First-principles data

According to DFT-r2SCAN, MnAg2 [C2/m] (+1.5% biaxial strain in the (010) plane) has a computed band gap of 0.00 eV.
According to MS2, As1 Cu1 Na2 O4 [P1] has a computed band gap of 0.52 eV.
According to DFT-PBEsol, Co2 Pt3 [C2/m] (fixed Co2Ni3 cell) has a computed band gap of 0.00 eV.
According to DFT-HSE06, Ag8 Bi1 Ca2 Sb1 [P-4m2] (strained +4.5% in shear between [100] and [001]) has a computed band gap of 0.00 eV.
At the PBEsol+DMFT level, Cu5 Ir4 Ni1 [P3m1] shows a computed band gap of 0.00 eV.
According to GW (G0W0@r2SCAN), O5 Ta2 [C2/m] has a computed band gap of 3.61 eV. When O5 Ta2 (phase not stated) is measured, the band gap is 4.2 eV (300 K).
According to SCAN0, Al1 Ga1 N2 [P3m1] (-1.2% [11-20] uniaxial strain) has a computed band gap of 4.75 eV.
At the evGW@r2SCAN level, Na3Ag3As2 [R-3m] shows a computed band gap of 0.59 eV.
At the M11 level, SiF4 [C2/c] shows a computed band gap of 16.29 eV.
According to DFT-PBEsol, Co2 Cu1 W1 [I4/mmm] (at a pressure of 5 GPa) has a computed band gap of 0.00 eV.
At the DFT-HSE06 level, Cu1 P1 Te3 [P4_2/mnm] ((001) in-plane biaxial strain of -2.25%, no out-of-plane cell relaxation) shows a computed band gap of 0.00 eV.
According to DFT-HSE06, Hg7 Mg1 S5 Se3 [P3m1] has a computed band gap of 0.23 eV.
At the DFT-HSE06 level, Ag1 Al1 O2 [P6_3/mmc] ((11-20) biaxial strain, ε = -1.2%) shows a computed band gap of 3.04 eV. Experiment gives unstrained Ag1 Al1 O2 (Pna21) a band gap of 2.95 eV (powder).
According to DFT-HSE06, Ba4 O8 Ru1 Ti1 [Cmmm] has a computed band gap of 1.71 eV.
At the HSEsol level, Hf1 Nb2 Ni4 Si8 Ta1 [I4mm] (AFM stacking of FM (101) layers) shows a computed band gap of 0.00 eV.
At the HSE06+D3 level, N2O [Pnma] (+3.38% shear strain between [001] and [100]) shows a computed band gap of 7.59 eV.
At the rVV10 level, C18H8N4O2 [C2/m] (at a pressure of 2 GPa) shows a computed band gap of 1.25 eV.
According to DFT-HSE06, H2 Na2 Te1 [C2/c] has a computed band gap of 3.68 eV.
According to CAM-B3LYP, Pb1 Se1 Sn1 Te1 [Pmm2] (-1% [100] uniaxial strain) (remark: doubtful) has a computed band gap of 2.75 eV.
At the DFT-r2SCAN level, Ge1 O8 Si3 [Cmmm] (fixed SnSi3O8 cell) shows a computed band gap of 3.47 eV.
At the optB88-vdW level, B1 Ta1 [Pnma] shows a computed band gap of 0.00 eV. Experiment gives B1 Ta1 (Cmcm) a band gap of 0 eV (a metal, no gap).
At the HSEsol level, Mg1 Ni5 Sn1 [P4/mmm] shows a computed band gap of 0.00 eV.
At the BEEF-vdW level, Sc4S2SeTe3 [Imm2] shows a computed band gap of 0.00 eV.
According to DFT-r2SCAN, Al1 Cd3 In2 [Cmmm] ((001) biaxial strain, ε = -3.6%) has a computed band gap of 0.00 eV.
At the HSE03 level, O4 Si1 Sn1 [Cc] (strained +4.5% in shear between [001] and [010]) shows a computed band gap of 4.58 eV.
At the DFT-HSE06 level, Br4 O1 W1 [I4] shows a computed band gap of 1.80 eV.
According to HISS, Nb1 S2 [P6_3/mmc] (initially P63/mmc) has a computed band gap of 0.00 eV. In experiments on Nb1 S2 (2H, P63/mmc), the band gap is 0 eV (a metal, no gap).
According to DFT-PBEsol, Pt5 Yb1 [P6/mmm] (+2.4% [0001] uniaxial strain) (remark: 4f levels left out) has a computed band gap of 0.00 eV.
At the DFT-HSE06 level, Br6 K1 La1 Li2 [R3] shows a computed band gap of 5.72 eV.
According to r2SCAN+SOC, F6 Mg1 Zr1 [P4/mmm] ((001) biaxial strain, ε = +0.8%) has a computed band gap of 0.26 eV.
According to HISS, Al1 Ca4 Ni4 [C2/m] ((010) biaxial strain, ε = +1.5%) has a computed band gap of 0.00 eV.
At the DFT-HSE06 level, Mn1 S6 Y2 Zr1 [R3] shows a computed band gap of 2.60 eV.